Computed values

## calcium copper platinum oxide (Ca7CuPt2O12) [C2], Ir substituting for Pt, 1 in 4
Hartree-Fock results
total magnetization of the cell: 3 μ_B
largest atomic spin magnetic moment: 0.928 μ_B

## CoSr3C3P3 [P6_3/m]
DFT-HSE06 results
formation energy per atom: -0.14 eV/atom

## Ta4V4Fe3Co intermetallic [P4/nbm]
MACE-MPA-0 (machine-learned potential) results
volume: 14.1 Å³/atom

## modified-fluorite ruthenium oxide, W substituting for Ru, 1 in 8
DFT-r2SCAN results
substitution energy: -2.83 eV

## Pt2NiCu3 [C2/m], (110) surface, 10.1 Å film
EAM (force field) results
surface formation energy: 2.61 J m⁻²

## TiNi2Cu intermetallic [Pmmn]
PET-OMat-S (machine-learned potential) results
formation energy per atom: -0.34 eV/atom

## CuInTe2 [I-42d], Cd substituting for Cu, 1 in 8
DFT-PBEsol results
substitution energy: 0.20 eV

## Ag4CuAl3 intermetallic [P2/m], neutral Al vacancy (next to 8 Ag and 4 Al), 32-atom cell, from the pure elements
DFT-HSE06 results
remark: doubtful: it includes the strain energy of another functional's geometry
formation energy E_f: 0.40 eV

## scandium oxychloride [Pmmn], ultrathin sheet, 1 layer
HSE06+D3 results
E_vac − E_VBM: 9.33 eV

## rhodium bismuth sulfide (RhBiS2) [R-3m], neutral Bi on the S site, 28-atom cell, from the pure elements
r2SCAN+SOC results
remark: doubtful: it includes the strain energy of another functional's geometry
formation energy E_f: 2.20 eV

## hexagonal delafossite CuScO2, Gd substituting for Sc, 1 in 8
DFT-HSE06 results
substitution energy: 1.08 eV

## magnesium zinc oxide (MgZn2O3) [C222_1], Cu substituting for Mg, 1 in 8
DFT-r2SCAN results
computed maximum bandgap in the neighbourhood of the Fermi energy: 0.696 eV
computed HOMO-LUMO gap: 0.696 eV
experiment: MgZn2O3 (alloy, P63mc): band gap = 3.99 eV (film, optical transmission)

## cobalt nickel boride (Co7NiB8) [Pm], neutral Co vacancy (site 6 of 7), 32-atom cell
HSEsol results
density of electronic states g(E) within roughly 0.4 eV on either side of the Fermi level: 0.209 states/eV per atom

## Mg4PdZn2 intermetallic [R-3m], Mn substituting for Mg (7-fold site), 1 in 16
MS-B86bl results
density of electronic states g(E) within roughly 0.4 eV on either side of the Fermi level: 0.344 states/eV per atom
electron spin polarization in an energy window around EF: -8.44 %
total magnetization of the cell: 4.222 μ_B
largest atomic spin magnetic moment: 4.052 μ_B

## Ni3RuCo4Si3Ge [Pm]
PET-OMat-S (machine-learned potential) results
compression modulus: 206 GPa

## ZrCuSn intermetallic [P6_3mc], (11-20) facet, 4.4 Å film
DFT-r2SCAN results
density of electronic states g(E) within roughly 0.2 eV on either side of the Fermi level: 0.731 states/eV per atom